DFT results

formula, symmetry, functional, V/N [Å^3/atom], measured
tetragonal In2AsN, "P-4m2, no. 115", PET-MAD-S 1.6 (machine-learned potential), 21.3, -
orthorhombic PtSi, Pnma, PET-OMat-S (machine-learned potential), 15.3, volume = 14.95 Å³/atom (diffraction)
cubic magnesium gold fluoride MgAuF3, "Pm-3m, no. 221", PET-MAD-S 1.6 (machine-learned potential), 12.2, -
GaYO3, R-3c, DFT (PBE), 11.4, -
β-tin nitride, "P63/m, no. 176", PET-OMat-S (machine-learned potential), 17.1, -
monoclinic magnesium zinc cadmium telluride Mg2ZnCdTe4, "Pm, no. 6", DFT (PBEsol), 32.1, -
monoclinic titanium tantalum silicide TiTaSi4, "P2/c, no. 13", DFT (PBEsol), 14.0, -
tetragonal Ti3CN2, "I4/mmm, no. 139", PET-OMAD-S (machine-learned potential), 9.5, -
trigonal strontium cadmium zinc arsenide SrCdZnAs2, "P3m1, no. 156", DFT (PBEsol), 23.5, -
monoclinic HZO (HfZrO4), "P21/m, no. 11", SevenNet-0 (machine-learned potential), 11.5, -
orthorhombic hafnia (HfO2), "Pca21, no. 29", DFT (PBEsol), 11.0, HfO2 (P21/c): volume = 11.53 Å³/atom (diffraction)
tetragonal intermetallic Ru2Al3, "I4/mmm, no. 139", DFT (PBE), 13.9, -